Calculated properties

MgCd2Zn3O6 (Cm) (at 15 GPa) was studied in DFT (PBEsol), where its computed band gap equals 0.5 eV. Cd4P6ICl (C2) was studied in GLLB-SC, where its computed smallest direct gap equals 2.412 eV. double perovskite Rb$_{2}$AgSbCl$_{6}$ (in the unit cell of Cs$_{2}$AgSbCl$_{6}$) was studied in DFT (PBEsol), where its lowest optical phonon at the zone centre (negative if imaginary) equals -45.18 cm⁻¹, its mean electronic relative permittivity equals 4.660, its long-wavelength refractive index (mean over directions) equals 2.159 and its birefringence (extraordinary less ordinary index) equals 0.000. Within DFT (r2SCAN), Re1 Si1 Zr1 (#189) is found to have a density of 10.55 g/cm³, a mean distance to the nearest neighbour of 2.592 Å, a lattice constant a of 6.974 Å, a lattice constant c of 3.425 Å and a mean distance from the Re site to its 12 nearest neighbours of 2.853 Å. When it is measured, c = 3.457 Å. Sc3In2N5 (R-3m) was studied in PET-OMat-S+D3(BJ) (machine-learned potential), where its volume equals 12 Å³/atom. Within MACE-MPA-0 (machine-learned potential), Co1 La2 O6 Zr1 (#225) (remark: not the ground state) is found to have a lowest optical phonon at the zone centre (negative if imaginary) of -250.3 cm⁻¹. Within DFT-LDA, Ba1 Fe1 H6 Sr1 (#216) is found to have a hole mass (harmonic mean over directions) of 6.335 m_e. Within DFT (r2SCAN), a free-standing 2D crystal of H1 Si3 (in-plane ε$_{xx}$ = ε$_{yy}$ = -2%) is found to have an ionization energy of 4.5 eV. Within DFT-LDA, C2 Pd1 Rb2 (#164) is found to have a volume of 24 Å³/atom. In experiments on it, the volume is 26.30 Å³/atom (diffraction). Within hybrid DFT (HSE06), a free-standing 2D crystal of ordered GaSe$_{0.5}$S$_{0.5}$ (uniaxial Δa/a$_{0}$ = +1%, with a the shortest lattice vector) is found to have a computed band gap of 2.9 eV. MoNb2N3 (P-3m1) was studied in DFT (PBE) (remark: doubtful: it includes the strain energy of another functional's geometry), where its formation energy equals -0.7 eV/atom. Within DFT (PBE), D022 VNi$_{3}$ (at 6 gigapascals) is found to have a computed band gap of 0.0 eV. Within BLYP, a free-standing 2D crystal of S1 Te1 Ti1 (uniaxial Δa/a$_{0}$ = +3% at fixed transverse dimensions, with a the shortest lattice vector) (remark: doubtful) is found to have an ionization energy of 4.7 eV. Cl8 Sc1 Ta1 (#3) was studied in PET-OMat-S+D3(BJ) (machine-learned potential), where its volume equals 26 Å³/atom. In1 S1 Se1 Tl1 (#123) was studied in DFT (PBE), where its lattice constant a equals 4.167 Å, its lattice constant c equals 5.837 Å, its density equals 7.048 g/cm³, its mean distance to the nearest neighbour equals 2.919 Å, its shortest distance from Tl to its first shell of neighbours equals 2.919 Å and its longest distance from Tl to its first shell of neighbours equals 2.947 Å. Within WC, Ge2Mo3C3Sn2 (P3m1) (remark: doubtful: it includes the strain energy of another functional's geometry) is found to have a formation energy of 0.5 eV/atom.